DFT results

| compound | space group | case | method | remark | result | lab value |
|---|---|---|---|---|---|---|
| ordered Al0.5Ga0.5As | #8 | (010) surface, d_slab = 6.0 Å | PBE+D3(BJ) | - | ionization potential 5.2 eV | - |
| AlB2-type HfB2 | P6/mmm | O substituting for B, 1 in 16 | r2SCAN | - | density of electronic states g(E) within roughly 0.4 eV on either side of the Fermi level 0.158 states/eV per atom | - |
| scandium gallium aluminum nitride (ScGaAlN3) | #156 | (11-20) surface, d_slab = 9.7 Å | PBEsol | - | electron affinity (EA) 2.7 eV | - |
| ordered Sn0.8Ge0.2S0.6Te0.4 | #8 | neutral Ge self-interstitial (Ge_i), calculated in a cell of 30 atoms | PBEsol | - | maximum atomic displacement in the host lattice 0.994 Å | - |
| zincblende Sn0.5Si0.5 | - | - | r2SCAN | - | incompressibility 64 GPa | - |
| NiCuAl2 | Cm | - | PET-OMat-S (machine-learned potential) | - | incompressibility 134 GPa | - |
| ordered Si0.5Ge0.25Sn0.25 | #25 | - | PBEsol | - | mean atomic volume 24 A^3/atom | - |
| ordered In0.5Ga0.5As | #156 | (11-20) surface, d_slab = 6.2 Å | PBE | doubtful: it includes the strain energy of another functional's geometry | E_surf 0.4 J/m2 | - |
| tantalum oxide (Ta2O5) | #59 | (010) surface, d_slab = 6.5 Å | PBEsol | - | E_surf 0.8 J/m2 | - |
| Co-Pd compound Co2Pd | #164 | (11-20) surface, d_slab = 5.1 Å | PBE | - | calculated band gap E_g 0.0 eV | - |
| ordered Sn0.5Ge0.5 | - | (100) film, ≈11 Å thick, Sn → Pb substitution at the outermost Sn sites | r2SCAN | - | electron work function 4.0 eV | - |
| 3R-NbS2 | - | sheet, 3 monolayers | PBE | - | electron work function 6.1 eV | - |
| hafnium iodide (HfI4) | #13 | - | HSE06 | - | calculated band gap E_g 2.9 eV | - |
| ordered Cs0.5K1.5PtC2 | #156 | - | PBE | - | incompressibility 37 GPa | - |
| Pt-Ag-Cu-Zn compound PtAgCuZn | #25 | (110) surface, d_slab = 4.5 Å | optB88-vdW | - | density of electronic states g(E) within roughly 0.2 eV on either side of the Fermi level 0.394 states/eV per atom | - |
| ordered Ba0.5Sr0.5TiO3 | #99 | P on the O site (PO) (site 2 of 4), 1 of 24 replaced | PBEsol | - | calculated largest gap near E_F 0.895 eV; calculated energy gap between occupied and unoccupied states 0.000 eV | Ba0.5Sr0.5TiO3 (alloy, Pm-3m): band gap = 3.46 eV (film, optical absorption edge) |